Simulation summary

According to rVV10, K2Hg(CN)4 (Fd-3m, no. 227) has a length of lattice vector a of 12.773 Å. Measurements on K2Hg(CN)4 (Fd-3m) find a = 12.76 Å (spinel).
According to rVV10, Sb2O3 (Fd-3m) has an average volume per atom of 17.7 Å3/atom. Measurements on it find a volume of 17.34 Å³/atom (diffraction).
According to vdW-DF-cx, MgCu2-type GdAl2 has an average volume per atom of 20.2 Å3/atom.
At the B3LYP level, ScCl3 (R-3, no. 148) (remark: it relaxed far from the starting structure) shows a length of lattice vector a of 6.554 Å and a c-axis lattice parameter of 28.839 Å. In experiments on it, a = 6.384, c = 17.78 Å (BiI3 type).
At the r2SCAN0 level, monoclinic CuO (C2/c, no. 15) shows an average volume per atom of 10.2 Å3/atom. When CuO (C2/c) is measured, the volume is 10.13 Å³/atom (diffraction).
At the r2SCAN+D3 level, tetragonal TiBe12 shows an elastic modulus C33 of 326 GPa, an elastic modulus C44 of 146 GPa and an elastic modulus C66 of 130 GPa.
According to PBE+D3, Mn3Sn (P63/mmc, no. 194) has a site-resolved spin magnetic moment of Mn of 2.40 μ_B. When Mn3Sn (P63/mmc) is measured, the ordered moment is 3 μB (for Mn, by neutron diffraction).
At the RPBE level, lorándite TlAsS2 (remark: it relaxed far from the starting structure) shows a length of lattice vector a of 6.759 Å, a length of lattice vector b of 12.055 Å, a c-axis lattice parameter of 15.883 Å and a beta of 111.72 deg.
According to vdW-DF-cx, CaO has a longitudinal acoustic velocity (vL) of 8.05 km/s, a shear-wave speed of 4.86 km/s and a θD of 670 K. Measurements on CaO (Fm-3m) find a longitudinal speed of sound of 8.094 km/s (300 K, isotropic average from elastic moduli), a transverse speed of sound of 4.92 km/s (rock salt, 298 K, Hill average of single-crystal constants, ultrasonic pulse) and a Debye temperature of 673 K (rock salt, 298 K, from elastic constants, Hill average, pulse ultrasonics).
At the LAK level, cubic perovskite SrTiO3 (remark: without LO-TO splitting) shows a highest Γ-point phonon frequency of 532 cm⁻¹. Measurements on it find a highest zone-centre phonon of 544 cm⁻¹ (cubic perovskite, single crystal, 300 K, infrared ellipsometry).
At the DFT (PBEsol) level, Ce7Ni3 (P63mc) (remark: it relaxed far from the starting structure) shows an average volume per atom of 21.9 Å3/atom.
According to r2SCAN+D4, tetragonal CsAuBr3 perovskite has an average volume per atom of 34.2 Å3/atom.